Computed values

crystal; space group; case; functional; result; lab value
orthorhombic Sc4As3Te; Cmmm; (010) facet; r²SCAN; γ_surf 0.62 J/m2; -
cubic Pd6AuSb; Fm-3m; -; r²SCAN; magnetic moment 0.00 μB/atom; -
hexagonal Ag2V2Te3; P63/mmc; -; HSE; calculated Eg 1.83 eV; -
orthorhombic Li2Si2O5; Pbcn; -; r²SCAN; B0 76 GPa; -
tetragonal Rb4Si5O12; P42/n; -; r²SCAN; B0 20 GPa; -
TaPt2; Cmcm; -; r²SCAN; volume per atom 16.1 Å³ per atom; volume = 15.90 Å³/atom (diffraction)
tetragonal AgInSiSe4; I-4; -; r2SCAN+rVV10; calculated Eg (direct) 1.74 eV; -
orthorhombic HgGa2O4; Pnma; -; HSE; calculated Eg 2.98 eV; -
orthorhombic Sb2Se2S; Pnma; (201) facet; r2SCAN+rVV10; γ_surf 0.27 J/m2; -
monoclinic Cs2ZnHfTe4; C2/c; -; r2SCAN+rVV10; B0 19 GPa; -
Mg5Ga3; I4/mcm; -; r²SCAN; "crystal density 3.49 g/cm³; energy above the convex hull of competing phases 40 meV/atom; E_coh per atom 2.26 eV/atom; DOS at EF 0.39 per eV per atom"; -
trigonal Ge3TeSe2; P3m1; -; r2SCAN+rVV10; magnetic moment 0.00 μB/atom; -